Computed values

[DFT-HSE06] Nb2MoWSe10 [P-4m2]: calculated band gap = 0.00 eV
[AM05] Pb2RuTaO6 [P4/mmm], +1% biaxial strain in the (110) plane: net magnetic moment = 0.08 μB per atom
[HSE12] PbSnZn2Te4 [P3m1]: calculated smallest direct gap = 1.522 eV, hole mass (harmonic mean over directions) = 0.398 m_e, median energy of the optical transitions = 4.279 eV
[DFT-HSE06] monoclinic zirconium dioxide [P2_1/c], +6.75% shear strain between [100] and [010]: calculated smallest direct gap = 5.355 eV, energy relative to the unstrained cell = 21.80 meV/atom, shear stress = 8.696 GPa [observed: unstrained ZrO2 (monoclinic, P21/c): smallest direct gap 5.3 eV (electron energy loss spectroscopy)]